Calculated properties

1. KFeTi3O8 [Cm], (20-1) surface: r2SCAN+U Ead of H2O on a metal(loid) cation -0.84 eV, Ead of NH3 on a metal(loid) cation -0.55 eV, adsorption energy difference (H2O minus NH3) at a metal or metalloid cation site -0.29 eV
2. Ti3Cu2O [P4132], (100)-oriented surface: GGA-PBEsol WF 3.89 eV
3. clinopyroxene CaZnGe2O6: HSE06 with spin-orbit coupling where it matters, over all directions me* 0.37 m₀
4. orthorhombic perovskite strontium plumbate: r²SCAN cell volume per atom 14.8 Å3/atom [measured: volume 14.54 Å³/atom (diffraction)]
5. CaNb3O6 [Immm]: r²SCAN crystallographic density Dx 5.65 g/cm³, E_compound − E_competing phases 12 meV atom⁻¹, energy of cohesion 6.72 eV/atom
6. Ca3Co2Sn7 [Cmmm]: r²SCAN crystallographic density Dx 6.17 g/cm³, E_compound − E_competing phases 80 meV atom⁻¹, energy of cohesion 3.54 eV/atom, DOS(EF) 0.60 per eV per atom
7. CaBi4O9 [P2/c]: r²SCAN ΔHf -1.41 eV/atom
8. WPt [Fd-3m]: r²SCAN ΔHf 0.05 eV/atom
9. MnCoGa [I4mm], (110)-oriented surface: r²SCAN (remark: on (110), nearest to Co) dissociative adsorption barrier of gas-phase H2 (r2SCAN) 0.04 eV, TS energy for H2 bond scission calculated with the r2SCAN meta-GGA 0.04 eV
10. ZrNbSe4 [P2/m]: r2SCAN+rVV10 cell volume per atom 23.7 Å3/atom
11. Sc2Ta3Ge4 [Pnma], (111)-oriented surface: r²SCAN WF 4.21 eV
12. CrPt11Ge24 [P2/m]: r²SCAN bulk modulus B 125 GPa